DFT results

Hf8Al3Ge (P422) by LAK → density of states within about 0.4 eV of the Fermi level 0.677 states/eV per atom
lanthanum nickel silicide (LaNiSi) (I41md), neutral La vacancy defect (Vac_La), 30-atom cell by LDA (remark: doubtful: the average over energy may be far from the value at the Fermi level itself, and can even change the other way) → density of states within about 0.4 eV of the Fermi level 0.775 states/eV per atom
TaHf5CN5 (P3m1), neutral C interstitial, 36-atom cell by r2SCAN → density of states within about 0.4 eV of the Fermi level 0.245 states/eV per atom
epsilon-AuSn2 by vdW-DF-cx → density of states within about 0.4 eV of the Fermi level 0.393 states/eV per atom
SnCdSeTe (R3m), neutral Sn-on-Te antisite, 28-atom cell by RPBE → density of states within about 0.4 eV of the Fermi level 0.222 states/eV per atom
Nb-Pb compound NbPb2 (P6222) by PBE → density of states within about 0.4 eV of the Fermi level 0.615 states/eV per atom
dyscrasite (Ag3Sb) (Pmm2), Mg replacing Ag (Mg_Ag) (site 3 of 3), 16.7% Mg by LDA → density of states within about 0.4 eV of the Fermi level 0.306 states/eV per atom
CdI2-type FeI2 by LDA → density of states within about 0.4 eV of the Fermi level 1.147 states/eV per atom, spin polarisation near the Fermi level -75.03 %, largest spin moment on one atom 3.409 μB; vs measured: ordered moment 3.7 μB (for Fe)
HfSSe (P-6m2) by SCAN → density of states within about 0.4 eV of the Fermi level 0.141 states/eV per atom
Nb-Mo-Al compound NbMoAl10 (P312), neutral Al vacancy defect (Vac_Al) (site 5 of 5), 36-atom cell by rev-vdW-DF2 → density of states within about 0.4 eV of the Fermi level 0.500 states/eV per atom
barium lead niobium oxide (BaPbNb2O6) (Fm-3m), neutral Pb-on-Nb antisite (Pb_Nb), 30-atom cell by PBE → density of states within about 0.4 eV of the Fermi level 0.204 states/eV per atom
C15 CaIr2, Pt replacing Ir (Pt_Ir), 1 in 16 by revTPSS → density of states within about 0.4 eV of the Fermi level 0.804 states/eV per atom
Ti2CN (R-3m), neutral N vacancy defect (Vac_N), 32-atom cell by PBEsol → density of states within about 0.4 eV of the Fermi level 0.324 states/eV per atom
zirconium carbide (Zr3C2) (R3m), Si replacing C (Si_C) (site 1 of 2), 7.14% Si by PBEsol (remark: doubtful: the average over energy may be far from the value at the Fermi level itself, and can even change the other way) → density of states within about 0.4 eV of the Fermi level 0.449 states/eV per atom
palladium silicide (PdSi) (P213), Sn replacing Si (Sn_Si), 1 in 16 by PBEsol+SOC → density of states within about 0.4 eV of the Fermi level 0.380 states/eV per atom
tantalum niobium carbide (TaNb2C3) (R32) by PBEsol → density of states within about 0.4 eV of the Fermi level 0.740 states/eV per atom, shear modulus (Hill average) 121.3 GPa, Young's modulus (Hill average) 320.1 GPa, highest zone-centre vibration of the computed cell 524.4 cm⁻¹, energy of mixing from NbC and TaC in the P-6m2 structure -0.519 meV/atom
lanthanum palladium arsenide (La3Pd3As4) (I-43d), Zn replacing Pd (Zn_Pd), 16.7% Zn by PBEsol → density of states within about 0.4 eV of the Fermi level 0.636 states/eV per atom
WGeSi (Cm), As replacing Si (As_Si) (next to 5 Ge and 5 W), 1 in 12 by optB88-vdW → density of states within about 0.4 eV of the Fermi level 0.215 states/eV per atom
VW3Ge2Si6 (C2/m), As replacing Si (As_Si) (next to 1 Ge, 4 Si, 3 V and 2 W), 1 in 18 by PBEsol → density of states within about 0.4 eV of the Fermi level 0.246 states/eV per atom
Ni2TlS2 (I4/mmm), Se substituting for S, 1 in 10 by LAK → density of states within about 0.4 eV of the Fermi level 0.891 states/eV per atom
niobium molybdenum carbide (NbMoC2) (P-3m1), neutral Nb-on-Mo antisite (Nb_Mo), 36-atom cell by rev-vdW-DF2 → density of states within about 0.4 eV of the Fermi level 0.591 states/eV per atom
Ni-Ga-Al compound Ni2GaAl (Fm-3m), Pb replacing Al (Pb_Al), 1 in 8 by r²SCAN+rVV10 → density of states within about 0.4 eV of the Fermi level 0.445 states/eV per atom
famatinite Cu3SbS4 (I-42m), Zn replacing Cu (Zn_Cu) (site 2 of 2), 16.7% Zn by SCAN → density of states within about 0.4 eV of the Fermi level 0.328 states/eV per atom
cubic Laves phase HfZn2 by revPBE (remark: doubtful) → density of states within about 0.4 eV of the Fermi level 0.903 states/eV per atom